DFT results

Formula & Space group & Case & Functional & Remark & Result & measured \\
\hline
infinite-layer CaCuO$_2$ & - & - & PBE & - & cell volume per atom 12.0 Å³ per atom & - \\
Al$_5$GaP$_6$ & P31m & +0.8% (0001) biaxial strain & r2SCAN+D3(BJ)-ATM & without LO-TO splitting & highest phonon wavenumber at q = 0 (without LO–TO splitting) 437 cm^-1 & - \\
CsAgF$_2$ & R$\bar{3}$m & - & r2SCAN+D3(BJ) & doubtful & harmonic mean of the directional hole effective masses 2.843 m₀ & - \\
Al$_{12}$Sb$_3$PAs$_8$ & Cm & +1.5% (001) biaxial strain & PBEsol & - & computed smallest valence-to-conduction band gap at the same k-point 1.175 eV & - \\
Cs2K2Mn3O6 & C2/m & - & r2SCAN & - & magnetization M 0.00 μ_B/atom & - \\
MgCdZnO$_3$ & P2$_1$ & -3% (001) biaxial strain & PBEsol & doubtful: it relaxed to a cell whose proportions differ from the given one's by over 8% & cell volume per atom 12.8 Å³ per atom & - \\
TaSiCSn & Pmm2 & under 5 GPa & PBEsol & - & computed VBM–CBM gap 0.00 eV & - \\
MgHgSeTe & Pmm2 & - & PBEsol+D3 & - & heat of formation -0.56 eV atom⁻¹ & - \\
ordered AgCl$_{0.5}$Br$_{0.5}$ & P3m1 & - & HSE06 & - & computed smallest valence-to-conduction band gap at the same k-point 2.467 eV & - \\
SbFeO$_3$ & R3c & - & PBEsol & - & lattice constant a 5.559 Å; length of lattice vector c 13.83 Å; mass density 6.075 g/cm³; ⟨d$_{NN}$⟩ 1.954 Å; minimum first-shell distance around O 1.920 Å; maximum distance from O to its first-shell neighbors 2.144 Å & - \\
FePtPdNi & Pmmm & - & PBEsol & - & density of states within about 0.2 eV of the Fermi energy 0.891 states/eV per atom; mean carrier speed at the Fermi energy 3.153 10⁵ m/s; spin polarisation of the electronic states near the Fermi level -55.42 %; largest atomic spin magnetic moment 3.188 μB & - \\
TiV$_2$NbO$_8$ & Pm & - & PBE & - & lattice constant a 6.005 Å; lattice constant b 3.889 Å; length of lattice vector c 8.898 Å; mass density 2.962 g/cm³; ⟨d$_{NN}$⟩ 1.861 Å; lattice angle β of the conventional cell 90.02 degrees & - \\
Pb2ZrNbO6 & P4mm & - & SevenNet-0 (machine-learned potential) & - & lowest ω$_{opt}$(Γ) (< 0 if imaginary) -25.53 cm^-1 & - \\
Pd5NiGe3 & Amm2 & +2.4% uniaxial strain along [010] & MACE-MPA-0 (machine-learned potential) & - & cell volume per atom 15.0 Å³ per atom & - \\
defect chalcopyrite CdGa$_2$Se$_4$ & - & +2% (110) biaxial strain & PBEsol & - & cell volume per atom 26.0 Å³ per atom & unstrained CdGa2Se4 (I-4): volume = 25.28 Å³/atom (diffraction) \\
ordered Sn$_{0.5}$Ge$_{0.25}$Si$_{0.25}$O$_2$ & Cmm2 & - & mBJ & - & harmonic mean of the directional hole effective masses 1.960 m₀ & - \\
SnPdSe$_4$ & P2/m & - & rev-vdW-DF2 & - & mass density 6.652 g/cm³; ⟨d$_{NN}$⟩ 2.590 Å; lattice constant a 5.267 Å; lattice constant b 3.867 Å; length of lattice vector c 6.631 Å; lattice angle β of the conventional cell 90.52 degrees & - \\
rhombohedral BiFeO$_3$ & - & under 5 GPa & LDA+U & - & magnetization M 0.00 μ_B/atom & BiFeO3 (perovskite): saturation moment per atom = 0.01 μB (in a saturating field, 5 K, weak ferromagnetism of canted antiferromagnet, epitaxial film, SQUID magnetometry) \\
Li$_5$GaN$_2$Te & P4/mmm & - & PET-OMat-S (machine-learned potential) & - & lowest ω$_{opt}$(Γ) (< 0 if imaginary) 62.36 cm^-1 & - \\
Zn$_4$Ta$_2$O$_9$ & P$\bar{3}$c1 & +3% (10$\bar{1}$0) biaxial strain & HSE06@PBE & - & computed smallest valence-to-conduction band gap at the same k-point 5.133 eV & - \\
AlTaO4 & Pbcn & - & MACE-MPA-0+D3(BJ) (machine-learned potential) & - & cell volume per atom 10.2 Å³ per atom & volume = 10.06 Å³/atom (diffraction) \\
ordered Cd$_{0.8}$Mg$_{0.2}$Se$_{0.4}$Te$_{0.6}$ & Imm2 & - & PET-OMAD-S (machine-learned potential) & without LO-TO splitting & highest phonon wavenumber at q = 0 (without LO–TO splitting) 277 cm^-1 & - \\
PbSrZr2O6 & I-42m & - & PBE & doubtful & electron effective mass 0.50 m₀ & - \\
Cu$_3$Ti$_4$O$_{12}$ & Im$\bar{3}$ & - & WC & - & density of states within about 0.4 eV of the Fermi energy 0.306 states/eV per atom & - \\